Calculated properties

## Cd3Zn2S2Te3 in Imm2, No. 44
GW (G0W0 from r²SCAN) results
computed widest gap near the Fermi level: 1.671 eV
computed gap between filled and empty levels: 1.671 eV

## Ga5AlAs2Sb4 in Cm, No. 8
DFT-HSE06 results
computed widest gap near the Fermi level: 0.455 eV
computed gap between filled and empty levels: 0.455 eV

## wolframite-type scandium tantalate, Hf(Ta), sublattice concentration 1/4
DFT-r2SCAN results
computed widest gap near the Fermi level: 4.424 eV
computed gap between filled and empty levels: 0.000 eV

## zirconium palladium oxide (ZrPd2O6) in P-31m, No. 162, Ag(Pd), sublattice concentration 1/6
DFT-HSE06 results
remark: doubtful
computed widest gap near the Fermi level: 0.519 eV

## CaMg3C4O12 in R32, Se substituting for O (site 2 of 3), 1 in 24
RS-DDH results
computed widest gap near the Fermi level: 6.354 eV
computed gap between filled and empty levels: 6.354 eV

## Cd3S2Te in P3m1
HISS results
computed widest gap near the Fermi level: 1.071 eV
computed gap between filled and empty levels: 1.071 eV

## Ga3AlAsSb3 in P1, No. 1
DFT-HSE06 results
computed widest gap near the Fermi level: 0.491 eV
computed gap between filled and empty levels: 0.491 eV

## ZnTe2V2O10 in P-1, No. 2, v(Te)^{0}, 30-atom supercell
MGGAC results
computed widest gap near the Fermi level: 1.734 eV
computed gap between filled and empty levels: 1.734 eV

## rock-salt YN in Fm-3m, Mg substituting for Y, 1 in 16
MS-B86bl results
computed widest gap near the Fermi level: 0.660 eV
computed gap between filled and empty levels: 0.000 eV
lab value: undoped YN (Fm-3m): band gap = 1.5 eV

## CsK4CuO2Se in P4/mmm, No. 123
DD-r²SCANH results
computed widest gap near the Fermi level: 4.003 eV
computed gap between filled and empty levels: 4.003 eV

## Zn8S4Se3Te in Pmm2, No. 25, V(Se)^{0} (site 2 of 2), 32-atom supercell
DFT-r2SCAN results
computed widest gap near the Fermi level: 1.546 eV
computed gap between filled and empty levels: 1.546 eV

## cesium copper cadmium selenide (CsCuCdSe2) in C2/m, No. 12, V(Cu)^{0}, 30-atom supercell
DD-r²SCANH results
remark: doubtful: a hybrid seldom loses a moment, so this one has probably kept a false state from its start
computed widest gap near the Fermi level: 2.637 eV
computed gap between filled and empty levels: 0.000 eV
net spin moment of the cell: 0.000 μB
largest spin moment on one atom: 0.154 μB

## beta-vanadium pentoxide, Ni(V) (4-fold site), sublattice concentration 1/8
HSE06+D3(BJ) results
computed widest gap near the Fermi level: 2.475 eV
computed gap between filled and empty levels: 2.475 eV
net spin moment of the cell: 1 μB
largest spin moment on one atom: 0.810 μB
lab value: undoped V2O5 (Pmmn): optical gap = 2.31 eV (powder, diffuse reflectance)

## half-Heusler TiPtGe in F-43m, No. 216
PBEsol+SOC results
computed widest gap near the Fermi level: 0.743 eV
computed gap between filled and empty levels: 0.743 eV

## Si13C in Imm2, No. 44
HISS results
computed widest gap near the Fermi level: 0.735 eV
computed gap between filled and empty levels: 0.735 eV

## silver aluminum selenide (AgAlSe2) in P42/m, No. 84, Si(Al), sublattice concentration 1/8
DD-r²SCANH results
computed widest gap near the Fermi level: 2.199 eV
computed gap between filled and empty levels: 1.515 eV
net spin moment of the cell: 1 μB
largest spin moment on one atom: 0.200 μB
lab value: undoped AgAlSe2 (I-42d): band gap = 2.7 eV (powder, diffuse reflectance)

## monoclinic strontium orthosilicate, Ge(O) (site 3 of 4), sublattice concentration 1/16
DFT-HSE06 results
computed widest gap near the Fermi level: 2.221 eV
computed gap between filled and empty levels: 2.221 eV

## Pb3Ti2SnO9 in Pmm2, neutral Pb-on-Ti antisite, 30-atom cell
DFT-HSE06 results
computed widest gap near the Fermi level: 3.128 eV
computed gap between filled and empty levels: 3.128 eV

## Na2PbMnBr6 in R3, neutral Na vacancy (site 2 of 2), 30-atom cell
HISS results
computed widest gap near the Fermi level: 3.891 eV
computed gap between filled and empty levels: 0.000 eV
net spin moment of the cell: 14 μB
largest spin moment on one atom: 4.694 μB

## zinc tantalum oxide (Zn3Ta2O8) in C2/c, No. 15
DD-RSH-CAM results
computed widest gap near the Fermi level: 6.925 eV
computed gap between filled and empty levels: 6.925 eV
lab value: band gap = 4.5 eV (powder, UV-Vis diffuse reflectance)

## stannite copper zinc germanium sulfide in I-42m, No. 121, Ti(Ge), sublattice concentration 1/4
HSEsol results
computed widest gap near the Fermi level: 1.719 eV
computed gap between filled and empty levels: 1.719 eV
lab value: undoped Cu2ZnGeS4 (stannite, I-42m): band gap = 2.25 eV (300 K, direct)

## K2MoO3S in P-1, No. 2, Se(S), sublattice concentration 1/4
DFT-HSE06 results
computed widest gap near the Fermi level: 3.939 eV
computed gap between filled and empty levels: 3.939 eV

## barium calcium zinc selenide (BaCa2ZnSe4) in Cmcm, No. 63, V(Zn)^{0}, 32-atom supercell
DFT-HSE06 results
computed widest gap near the Fermi level: 2.526 eV
computed gap between filled and empty levels: 0.000 eV

## cadmium iodide (CdI2), 2D form
HISS results
computed widest gap near the Fermi level: 3.832 eV
computed gap between filled and empty levels: 3.832 eV